DFT results

rev-vdW-DF2 gives ordered GaTe₀.₂₅Se₀.₇₅ (P3m1) (+2.25% strain applied along the [11-20] axis) (remark: doubtful: the gap is so narrow that the bands may be crossed or inverted) a theoretical lowest direct band-gap energy E_dir of 0.107 eV. rVV10 gives ZnSnN₂ (P-6m2) an electronic DOS in a window of about ±0.2 eV centered on the Fermi energy of 0.281 states/eV per atom and a mean Fermi velocity ⟨vF⟩ of 2.909 10⁵ m/s. DFT-PBE predicts that NbWSi₄ (Amm2) ((010) biaxial strain, ε = +2.25%) has a longest Nb–neighbour distance in the first coordination sphere of 2.792 Å and an ε⊥ (normal to the (010) plane) of -2.252 %. DFT-PBEsol predicts that ordered In₀.₅Al₀.₅Sb (P-4m2) ((001) biaxial strain, ε = -1.5%) has a theoretical lowest direct band-gap energy E_dir of 0.587 eV. DFT-r2SCAN gives NbZrO₄ (P-4m2) ((001) biaxial strain, ε = +2.4%) (remark: doubtful: the average over energy may be far from the value at the Fermi level itself, and can even change the other way) an electronic DOS in a window of about ±0.2 eV centered on the Fermi energy of 0.640 states/eV per atom. DFT-PBE predicts that Li₆MoO₆ (R-3) has an εs of 17. DFT-PBE gives InAlAsBi (P3m1) an average volume per atom of 31 A^3/atom. DFT-PBEsol predicts that Mg₃Pd₃As₄ (P-43m) (+0.8% strain applied along the [111] axis) has a lattice parameter along the a axis of 5.934 Å, a D_calc of 5.499 g/cm^3 and a mean strain normal to the load axis of -0.302 %. DFT-PBE predicts that In₃SbP₂ (I-4m2) ((110) biaxial strain, ε = -1.5%) has an average volume per atom of 29 A^3/atom. MACE-MPA-0 (machine-learned potential) gives W3MnCo4P4 (Pm) (+0.8% biaxial strain in the (010) plane) an energy relative to the unstrained structure of 1.509 meV per atom and an average of the two in-plane principal stresses (tension taken as positive) of 2.509 GPa. DFT (LDA) gives MgGeN₂ (P3m1) an average volume per atom of 12 A^3/atom. PET-OMat-S+D3(BJ) (machine-learned potential) gives Gd₂O₃ (P-3m1) (in the La₂O₃ lattice) a second-order elastic constant C11 of 129.6 GPa, a second-order elastic constant C12 of 58.09 GPa, a second-order elastic constant C13 of 40.53 GPa, a second-order elastic constant C33 of 108.4 GPa and a second-order elastic constant C44 of 37.71 GPa. DFT (LDA) gives SnSi2O6 (C222) (-1% uniaxial strain along [010]) an average volume per atom of 16 A^3/atom. SevenNet-0 (machine-learned potential) gives Sn3Ge (C2/m) (+1.5% uniaxial strain along [100]) (remark: doubtful: it relaxed to a cell whose proportions differ from the given one's by over 8%) an average volume per atom of 27 A^3/atom. DFT-PBE predicts that MgNi₂P (Pnma) (-0.5% strain applied along the [001] axis) has an electronic DOS in a window of about ±0.4 eV centered on the Fermi energy of 0.388 states/eV per atom. DFT-r2SCAN predicts that ordered Mg₀.₂₅Zn₀.₇₅O (Amm2) (-2.4% strain applied along the [010] axis) has a lattice parameter along the a axis of 3.218 Å, a unit-cell edge length b of 6.298 Å, a length of lattice vector c of 9.278 Å, a D_calc of 5.023 g/cm^3, an average nearest-neighbour interatomic distance of 1.963 Å and a smallest first-neighbour distance of oxygen of 1.956 Å. PET-OMAD-S+D3(BJ) (machine-learned potential) gives ordered In₀.₇₅Al₀.₂₅N (Pmm2) an arithmetic mean of the Voigt and Reuss shear moduli of 60.48 GPa, a Young's modulus (Voigt–Reuss–Hill average) of 160.3 GPa, a VRH Poisson's ratio of 0.325, an empirical-model Hv of 9.132 GPa, an isotropic aggregate VP of 6.031 km s⁻¹ and a transverse sound velocity vt of the polycrystalline aggregate of 3.070 km s⁻¹. DFT-PBE predicts that MoVN₂ (P-6m2) has a D_calc of 7.734 g/cm^3, an average nearest-neighbour interatomic distance of 2.107 Å, a lattice parameter along the a axis of 2.858 Å, a length of lattice vector c of 5.310 Å and an average nearest-neighbor distance at the 6-coordinate V site of 2.096 Å. DFT (LDA) predicts that Sc₃B₅N₈ (P3m1) (in the Al₃B₅N₈ lattice) has an electronic DOS in a window of about ±0.4 eV centered on the Fermi energy of 0.268 states/eV per atom. vdW-DF-cx predicts that CdZnSe2 (R3m) (+2% biaxial strain in the (0001) plane) has a lowest ω_opt(Γ) (< 0 if imaginary) of 42.61 1/cm. DFT-PBEsol gives Sr₃Zr₃Sn₂C₂ (P-4m2) an average volume per atom of 23 A^3/atom. DFT-HSE06 predicts that Rb₂Te (Fm-3m) (in the K₂Te lattice) has a theoretical lowest direct band-gap energy E_dir of 3.572 eV. PET-OMAD-S (machine-learned potential) predicts that L12 AuCu₃ (Pm-3m) has an isotropic aggregate VP of 4.138 km s⁻¹, a transverse sound velocity vt of the polycrystalline aggregate of 1.961 km s⁻¹ and a Debye temperature derived from elastic moduli of 281.0 K. In the lab, it shows a Debye temperature of 285 K (calorimetric, ordered). SevenNet-0 (machine-learned potential) gives Ba2SrTi3O9 (Cmmm) an average volume per atom of 13 A^3/atom. DFT-r2SCAN gives TiSiO₄ (F-43m) (P = 6 GPa) (remark: doubtful) an orientationally averaged effective hole mass (harmonic average) of 1.635 m_e. DFT-PBEsol gives Na₃Cl₂I (P-3m1) a theoretical E_gap of 2.8 eV. WC predicts that ordered Sn₀.₂Si₀.₈C (R3m) (remark: doubtful: it includes the strain energy of another functional's geometry) has an E_f of 0.1 eV/atom. rev-vdW-DF2 gives alpha-GeS a D_calc of 4.155 g/cm^3, an average nearest-neighbour interatomic distance of 2.458 Å, a lattice parameter along the a axis of 10.60 Å, a unit-cell edge length b of 3.687 Å, a length of lattice vector c of 4.281 Å and an average nearest-neighbor distance at the 3-coordinate S site of 2.464 Å. As measured, GeS (Pnma) has a density of 4.24 g/cm³ (single crystal, 298 K) and a = 10.481, b = 3.646, c = 4.299 Å (diffraction, on the paper's own axes). DFT-r2SCAN gives CsCl-type BaS an E_f of -2.3 eV/atom. Experimentally, BaS (Fm-3m) has a formation enthalpy of -460 kJ/mol (298 K, tabulated standard enthalpy). DFT-r2SCAN predicts that TiAl2 (Fm-3m) has a lowest ω_opt(Γ) (< 0 if imaginary) of 238.8 1/cm. DFT-PBE gives Ga₂AlP₃ (Imm2) a lowest ω_opt(Γ) (< 0 if imaginary) of 101.5 1/cm. DFT-PBEsol gives NaSi₂ (P4₁32) an average volume per atom of 21 A^3/atom.